DFT results

formula	symmetry	case	functional	remark	result	experimental value
ZnSiCl6	No. 148	-	r2SCAN	-	electron effective mass 0.56 electron masses	-
Zr2VS4Se2	No. 156	external pressure of 4 GPa	r2SCAN+D3(BJ)	-	density of states within about 0.2 eV of the Fermi level 0.271 states/eV per atom; spin polarisation near the Fermi level 8.97 %; largest spin moment on one atom 1.168 μB	-
RhSn2	No. 64	+2% biaxial strain parallel to (010)	MACE-MPA-0 (machine-learned potential)	-	energy relative to the unstrained cell 7.623 meV/atom; mean in-plane stress, positive in tension 2.854 GPa	-
ordered W0.5Mo0.5CrC	No. 6	-	r2SCAN	-	elastic Debye temperature 585.2 K	-
P4SO6	No. 14	external pressure of 1 GPa	r2SCAN+D3(BJ)	-	volume 15 Å³ per atom	-
ordered Hg0.25Zn0.75Se0.75Te0.25	No. 160	-	r2SCAN	-	calculated smallest direct gap 0.556 eV	-
Co3BSn	No. 221	under +2.25% shear between [001] and [110]	r2SCAN	-	density of states within about 0.2 eV of the Fermi level 0.682 states/eV per atom; energy relative to the unstrained cell 1.241 meV/atom; shear stress 1.570 GPa	-
B8 aluminum arsenide	-	-	r2SCAN	-	volume 18 Å³ per atom	AlAs (F-43m): volume 22.67 Å³/atom (diffraction)
PrAg7O12	No. 204	-	HSE06	-	density of states within about 0.4 eV of the Fermi level 0.208 states/eV per atom	-
Sc3TiO	No. 221	-	LDA	not the ground state; doubtful	formation energy -1.3 eV per atom	-
Ta2Se5	No. 59	-3% biaxial strain parallel to (001)	r2SCAN+D3(BJ)	-	hole mass (harmonic mean over directions) 0.572 m_e; energy relative to the unstrained cell 12.48 meV/atom; mean in-plane stress, positive in tension -2.100 GPa	-
PbCd2SeTe2	No. 139	-	HLE17	-	density of states within about 0.2 eV of the Fermi level 0.185 states/eV per atom	-
GdRu2Si2	No. 139	-	PBEsol	-	magnetic moment 1.4 μB per atom	saturation moment per atom 1.4 μB (ThCr2Si2-type tetragonal, forced ferromagnetic, single crystal, 5 K, magnetization)
BaLaS2Br	No. 129	-	rSCAN	-	density of states within about 0.2 eV of the Fermi level 0.193 states/eV per atom	-
ordered Ga0.2In0.6Al0.2N	No. 160	-	r2SCAN+D4	-	calculated smallest direct gap 0.463 eV	-
Hf2NbFe4Ge4	No. 71	-	r2SCAN	doubtful	volume 15 Å³ per atom	-
zinc selenate (ZnSeO4)	No. 88	-	LAK	doubtful: it includes the strain energy of another functional's geometry	formation energy -1.1 eV per atom	ZnSeO4 (phase not stated): formation enthalpy -674 kJ/mol
CsYbO2	No. 166	-	PBEsol	-	volume 17 Å³ per atom	-
FeMnPt3Ni	No. 99	external pressure of 6 GPa	r2SCAN-L	not the ground state	density of states within about 0.2 eV of the Fermi level 1.072 states/eV per atom; spin polarisation near the Fermi level -8.83 %; largest spin moment on one atom 3.581 μB	-
CrPd3	No. 139	external pressure of 10 GPa	LAK	-	magnetic moment 0.8 μB per atom	-
CoAg	No. 166	-0.8% biaxial strain parallel to (0001)	r2SCAN-L	-	magnetic moment 0.9 μB per atom	-
alpha-zinc phosphide	-	-	PBEsol	-	formation energy -0.2 eV per atom	formation enthalpy -159.1 kJ/mol (298 K)
white tin (tin)	-	uniaxially strained by +1.2% along [001]	PET-OMat-S (machine-learned potential)	-	energy relative to the unstrained cell 1.061 meV/atom; uniaxial stress, positive in tension 0.955 GPa	-
CoCuP	No. 216	-	PBEsol	-	lowest optical phonon at the zone centre (negative if imaginary) 225.6 cm⁻¹	-